| crystal | space group | case | theory | V/N [A^3/atom] | experiment |
|---|---|---|---|---|---|
| SnZnCu2S4 | Pmn2_1 | at 8 GPa | DFT-r2SCAN | 18 | SnZnCu2S4 (I-4) at ambient pressure: volume = 20.02 Å³/atom (293 K, diffraction) |
| Mo2Hf2C3 | R-3m | - | DFT-r2SCAN | 13 | - |
| InZn2As2 | I4/mmm | - | DFT-HSE06 | 22 | - |
| Hf4C2AsS | P-6m2 | - | DFT-PBEsol | 15 | - |
| ferberite (WFeO4) | P2/c | - | CHGNet 0.3.0 (machine-learned potential) | 12 | volume = 11.13 Å³/atom (diffraction) |
| VGe2 | P6_222 | - | MS2 | 14 | - |
| Na4Ta3NbO12 | Im-3m | - | DFT-PBEsol | 12 | - |
| BiSnMg8Ba4As6 | I-42m | - | GAM | 28 | - |
| SrPbPBr | R3m | +1.5% uniaxial strain along [1-100] | rev-vdW-DF2 | 31 | - |
| dimorphite (As4S3) | - | -1% biaxial strain in the (001) plane | r²SCAN+D3(BJ) | 26 | unstrained As4S3 (Pnma): volume = 26.08 Å³/atom (diffraction) |
| Pd2Rh4Sc2B | I4/mmm | - | DFT-PBEsol | 14 | - |
| Lu3Pb7 | Cmmm | - | r²SCAN+SOC | 27 | - |
| PtNb2Se6 | C2/m | +1.6% biaxial strain in the (010) plane | r²SCAN+D3(BJ) | 23 | - |
| TiZrHf4N4O6 | Cm | at 4 GPa | DFT-r2SCAN | 13 | - |
| TaZrN2 | Pmma | - | TM | 11 | - |
| Zr3NiO | Cmcm | - | DFT-PBEsol | 16 | - |
| NiCoAs | F-43m | - | DFT-r2SCAN | 13 | - |
| U3O8 | Cmmm | +1.5% biaxial strain in the (010) plane | MS1 | 15 | unstrained U3O8 (C222): volume = 15.08 Å³/atom (diffraction) |
| CoMn | Pm-3m | - | DFT-r2SCAN | 11 | - |
| AlIn4AsSb4 | R3m | - | TM | 32 | - |
| RuTi3 | Fm-3m | - | BEEF-vdW | 16 | - |
| C4Cl6Ge2O4Ru | P2_1/c | at 4 GPa | PET-OMat-S+D3(BJ) (machine-learned potential) | 18 | C4Cl6Ge2O4Ru (P21/c) at ambient pressure: volume = 22.58 Å³/atom (diffraction) |
| Ga6NP5 | P3m1 | +0.5% biaxial strain in the (0001) plane | SCAN+rVV10 | 19 | - |
| β-V2Mn2O7 | - | - | GAM | 14 | volume = 12.85 Å³/atom (diffraction) |
| TiFe3Bi3SrO12 | R3 | - | DFT-HSE06 | 12 | - |
| Sn2GaNiO6 | R3 | - | DFT-r2SCAN | 11 | - |
| Ni2GaS3 | Cm | - | DFT-r2SCAN | 16 | - |
| CdHgSTe | P3m1 | - | PET-MAD-S 1.6 (machine-learned potential) | 30 | - |
| C15Bi2O15W3 | P-1 | at 0.5 GPa | r²SCAN+rVV10 | 16 | C15Bi2O15W3 (P-1) at ambient pressure: volume = 17.61 Å³/atom (diffraction) |
| Co2LaB2 | I4/mmm | +3% uniaxial strain along [001] | DFT-r2SCAN | 13 | - |
| NiIr8 | I4/mmm | at 15 GPa | DFT-r2SCAN | 13 | - |
| NiCo2PtGe4 | Pm | - | MACE-MPA-0 (machine-learned potential) | 14 | - |